First-principles data

CaSO3 (P21/c) by MACE-MPA-0 (machine-learned potential) -> volume 14.0 Å³ per atom
VW2S6 (Cm) by rev-vdW-DF2 -> volume 17.5 Å³ per atom
Zr2TiS4Se2 (P3m1) by HSE06+D3 -> volume 22.9 Å³ per atom
HfCo6Sn (P4/mmm) by PET-OMat-S (machine-learned potential) -> volume 12.9 Å³ per atom
RuCo6Ag3 (P3m1), +2.4% uniaxial strain parallel to [1-100] by hybrid DFT (HSE06) (remark: doubtful) -> volume 14.5 Å³ per atom
WNb2Ge2Si4 (C2/m), +3% uniaxial strain along [001] by DFT-PBEsol -> volume 14.8 Å³ per atom
Nb2WMo (Fm-3m) by DFT (r2SCAN) -> volume 16.8 Å³ per atom
BaRuO3 (P21/m) by rSCAN -> volume 13.9 Å³ per atom [experimental value: BaRuO3 (R-3m): volume = 13.78 Å³/atom (diffraction)]